Simulation summary

crystal & symmetry & system & measured & method & remark & result \\
\hline
Al$_3$BN$_4$ & Imm2 & - & - & DFT (PBEsol) & - & harmonic average of the effective mass of holes over crystal directions 1.040 m_0 \\
NbPt$_2$ & Fd$\bar{3}$m & on the lattice of NbNi2 & - & MN15-L & - & DOS near E$_F$ (about ±0.2 eV) 0.806 states/eV per atom \\
Cr$_7$Ge & Pm$\bar{3}$ & +1% biaxial strain in the (111) plane & - & HSE06 hybrid DFT & - & DOS near E$_F$ (about ±0.2 eV) 0.451 states/eV per atom; E$_{strained}$ − E$_{unstrained}$ 2.305 meV per atom; mean biaxial stress (tension positive) 3.106 GPa \\
Ba$_2$NiAg$_3$Si$_2$ & P3m1 & on the lattice of Ba2NiCu3Si2 & - & DFT (PBEsol) & doubtful & Hill-averaged shear modulus G$_H$ 32.51 GPa; C$_{11}$ 173.6 GPa; C$_{12}$ 77.87 GPa; Poisson's ratio (Voigt–Reuss–Hill average) 0.355; longitudinal sound speed in the polycrystalline material 4.445 km/s; isotropic aggregate V$_S$ 2.109 km/s \\
BaCuNiF6 & C2 & - & - & sX-LDA & - & power reflection coefficient at 589 nm 2.431 %; real part of the complex refractive index at 589 nm 1.369; absorption index k at 589 nm 0.000; real part of the complex refractive index at 193 nm 1.411; absorption index k at 193 nm 0.000 \\
CuCN & P6mm & +1.2% biaxial strain in the (11-20) plane & - & DFT (PBEsol) & - & mean atomic volume 15.1 Å3/atom \\
CsCl-type LuZn & - & -2.4% biaxial strain in the (001) plane & unstrained LuZn (Pm-3m): volume = 21.27 Å³/atom (diffraction) & DFT (PBEsol) & - & mean atomic volume 19.8 Å3/atom \\
scheelite-type SrMoO$_4$ & - & at 12 GPa & - & HSE06 hybrid DFT & - & effective mass of electrons 2.63 m_0 \\
VPt8 & I4/mmm & - & - & TASK & - & DOS near E$_F$ (about ±0.2 eV) 0.958 states/eV per atom \\
WCrSi$_4$C$_6$ & P3m1 & +1.6% biaxial strain in the (0001) plane & - & r2SCAN meta-GGA & - & mean atomic volume 11.2 Å3/atom \\
CaSc2FeO6 & R-3 & - & - & r2SCAN meta-GGA & - & ΔE$_f$ -2.89 eV per atom \\
Mg2Co2Si & P4/mbm & - & - & PBEsol+DMFT & - & maximum long-time d-shell magnetic moment in the paramagnetic phase 0.164 μB; maximum instantaneous local moment of a d shell 1.314 μB; quasiparticle mass enhancement 1.342 \\